{"formula": "distrontium copper trioxide (Sr2CuO3)", "sg": "Immm, No. 71", "measured": "ordered moment = 0.06 μB (orthorhombic chain cuprate, single crystal, for Cu, muon spin rotation and neutron diffraction)", "xc": "r2SCAN+U", "largest atomic moment [μB]": 0.53, "magnetisation [T]": 0.00, "lead of parallel spins over the best other order [meV per magnetic atom]": -175}